Within HSE06, magnesium carbide (Mg₂C₃) [C2/m] (ε_biax = +3% in the (100) plane) is found to have an a-axis lattice constant of 4.663 Å, a unit cell dimension b of 4.806 Å, a cell parameter along the c axis of 5.157 Å, a ρ of 2.522 g cm⁻³, an average nearest-neighbor distance of 1.689 Å and a shortest C nearest-neighbour distance of 1.321 Å. In experiments on Mg2C3 (C2/m), a = 4.831, b = 4.7 Å (synchrotron powder X-ray diffraction, on the paper's own axes). In experiments on unstrained Mg2C3 (β, monoclinic, C2/m), the density is 2.58 g/cm³.
ordered Sn₀.₂₅Ge₀.₁₂₅Si₀.₆₂₅ [P4̄2m] was studied in LDA, where its average volume per atom equals 23 Å³ per atom.